Computed values

| Compound | Symmetry | Functional | Calculated energy band gap [eV] | experiment |
|---|---|---|---|---|
| Ca1 O5 Zr2 | C2/c | r²SCAN | 4.2 | - |
| Ba3 Nb5 O15 | P4/mbm | r²SCAN | 0.0 | - |
| O7 Ti2 W1 | C2/m | r²SCAN | 0.9 | - |
| As4 Be2 Si1 Sn1 | Pc | HSE | 1.0 | - |
| Ag2 Cu1 Li1 S6 Si2 | Pc | an optimally tuned hybrid with spin-orbit coupling | 3.7 | - |
| S1 Sb2 Te2 | R3̄m | HSE | 0.5 | - |
| AgTaO3 | R-3c | HSE | 3.5 | - |
| In2 Li3 Pt2 Y1 | R3m | HSE | 0.0 | - |
| KWTe2 | P-1 | HSE | 0.9 | - |
| yttrium(III) telluride (Y₂Te₃) | C2/m | HSE | 1.4 | - |
| O16 Sn9 Ti3 | C222 | HSE | 2.1 | - |
| gallium(II) sulfide (GaS) | R3̄m | r²SCAN | 2.2 | GaS (3-layer polytype, R-3m): band gap 2.55 eV (film, room-temperature photoluminescence) |
| Cs1 O3 Sb1 | R3̄ | HSE | 4.4 | - |
| B1 Ga2 Li2 Na1 O6 | Cmc2₁ | r²SCAN+rVV10 | 3.0 | - |
| As14 Mo3 Te14 W4 | P3 | HSE | 1.2 | - |
| KCuMgTe2 | P3m1 | HSE06 with spin-orbit coupling | 1.7 | - |
| Ge2 O6 Si1 | P4₂/mnm | HSE | 4.7 | - |
| Al2 Nb6 O11 | P3̄m1 | HSEsol | 1.7 | - |
| Cr1 O5 Sr3 | P4/nmm | r²SCAN+U | 2.1 | - |
| TlAsO3 | R-3 | HSE | 3.4 | - |
| SnSi9 | Imm2 | r²SCAN | 0.4 | - |
| InZrN2 | R-3m | r²SCAN | 0.0 | - |
| ferroelectric orthorhombic hafnium oxide | - | DD-r²SCANH with spin-orbit coupling | 6.8 | HfO2 (phase not stated): band gap 5.5 eV |
| Ag2 Hg1 Se3 Sn1 Te1 | Cm | HSE | 0.3 | - |